DFT results

compound; case; experiment; method; cell volume per atom [Å³/atom]
B1 calcium monotelluride; (110) biaxial strain, ε = +4.5%; unstrained CaTe (Fm-3m): volume 31.93 Å³/atom (diffraction); r2SCAN meta-GGA; 34.7